First-principles data

Fe3InGaO6 (space group P1); r2SCAN+U; shear modulus: 30 GPa; Young's modulus (Y): 84 GPa
CaMnTc2O6 (space group P42/nmc); r2SCAN+U; shear modulus: 86 GPa; Young's modulus (Y): 226 GPa
monoclinic RhBi2; r2SCAN+rVV10; heat of formation: -0.23 eV/atom
niobium(IV) oxide (NbO2) (space group I41/amd); r2SCANh; mean atomic volume: 11.7 Å³ per atom; vs lab value: NbO2 (I41/a): volume = 11.71 Å³/atom (diffraction)
VTcO4 (space group I41md); r2SCANh; magnetization M: 0.00 Bohr magnetons per atom
NiTa2NbN4 (space group Pnnm); r2SCAN meta-GGA (remark: the magnetic order is undecided); maximum local magnetic moment: 1.33 Bohr magnetons; spontaneous magnetization: 0.00 T; magnitude of the spin polarization at the Fermi level: 0.00 %; energy advantage of parallel spin alignment over the best alternative arrangement: 0.0 meV per magnetic atom
Sr8Se5S2 (space group I4/mmm); r2SCANh; mass of selenium liberated in step 1 relative to initial sample mass: 34.0 %
VBO4 (space group I-4); HSE06 hybrid DFT; magnetization M: 0.00 Bohr magnetons per atom
YWN3 (space group Pnma), ISPIN = 1; r2SCAN meta-GGA; calculated density: 7.05 g/cc; crystal binding energy relative to isolated atoms: 6.51 eV/atom
Pt9Si (space group Pmma); r2SCAN meta-GGA; mean atomic volume: 15.4 Å³ per atom
TiAuZnSb (space group Cm); r2SCAN+rVV10; heat of formation: -0.30 eV/atom
SrIr2O5 (space group Cmcm); r2SCAN meta-GGA; maximum local magnetic moment: 0.38 Bohr magnetons; spontaneous magnetization: 0.00 T; energy advantage of parallel spin alignment over the best alternative arrangement: -16 meV per magnetic atom
Hf5MnSb2 (space group I4/mcm); r2SCAN meta-GGA (remark: the magnetic order is undecided); maximum local magnetic moment: 2.62 Bohr magnetons; spontaneous magnetization: 0.13 T; magnitude of the spin polarization at the Fermi level: 29 %; energy advantage of parallel spin alignment over the best alternative arrangement: 2 meV per magnetic atom
HB3O5 (space group P21), (1 0 0) face; r2SCAN meta-GGA; E_surf: 0.39 J/m^2
VSiO3 (space group C2/c); derived from the RPA on the spins' coupling (on r2SCAN+U's orbitals); RPA stabilization energy of the lowest antiferro- or ferrimagnetic order over FM: 141 meV per magnetic atom
RhBF6 (space group P-1); r2SCAN meta-GGA; mean atomic volume: 14.3 Å³ per atom